Crystal	Space group	Case	Functional	Result
ZrMo2O8	Pmn21	-	r²SCAN	modulus of rigidity (G) 26 GPa; elastic modulus 68 GPa
rhombohedral Sc2Te3	No. 166	-	r2SCAN+rVV10	formation energy from the elements -1.38 eV atom⁻¹
9R perovskite BaSiO3	-	silver in an interstitial position (Ag_i)	the study of a defect (r2SCAN, against HSE06's band edges)	defect formation energy (DFE) with EF at the center of the band gap, under defect-favoring growth conditions 6.33 eV
hexagonal Ni2HfSb	No. 194	-	r²SCAN	modulus of rigidity (G) 19 GPa; elastic modulus 55 GPa
Ta2V3Si	P63/mmc	(11-20) surface	GGA-PBEsol	surface energy σ 2.79 J m⁻²
PdZr7Ge8O32	C2	-	r²SCAN	formation energy from the elements -2.54 eV atom⁻¹
cubic Ba3SrO4	No. 221	-	a calculation of effective masses (r2SCAN on HSE06's structure, without spin-orbit coupling)	abs(Ec↑ − Ec↓) 0.00 eV; splitting between the lowest and next conduction bands at the conduction band minimum 0.00 eV; minimum energy spacing between the highest and second-highest valence bands near the band edge 0.00 eV; mh* along the lightest direction 1.04 m₀; maximum eigenvalue of the hole effective-mass tensor 1.04 m₀; depth of the highest opposite-spin valence state below the valence band maximum 0.00 eV
tetragonal FePd7	No. 139	-	r²SCAN	magnetization M 0.72 μB/atom
hexagonal BaAuGa	No. 194	-	DFT-LDA	formation energy from the elements -0.61 eV atom⁻¹
rhombohedral NaSr6Nb(BO3)6	No. 148	-	HSE	calculated min. direct gap 4.58 eV
CaAl2O4	Pna21	-	a hybrid's calculation of manganese's light (HSE06 ΔSCF on r2SCAN+U's structure, scaled to measurement)	Eem(Mn²⁺) 2.247 eV
cubic Gd3InN (210)	No. 221	-	r²SCAN	work function 3.10 eV